| formula | space group | case | lab value | theory | remark | mean atomic volume [Å³/atom] |
|---|---|---|---|---|---|---|
| body-centered cubic Rb | - | +0.8% equibiaxial strain in (001) | unstrained Rb (Im-3m): volume 87.10 Å³/atom (5 K, diffraction) | r2SCAN | doubtful: the k-mesh, or the interpolation on it, may be too coarse | 95 |
| Si3NbN4 | Pm-3m | - | - | PBE | - | 10 |
| antifluorite K2Se | - | under 4 GPa | K2Se (Fm-3m) at ambient pressure: volume 37.69 Å³/atom (diffraction) | PBEsol | - | 31 |
| GaBP2 | P-4m2 | - | - | PBEsol | - | 15 |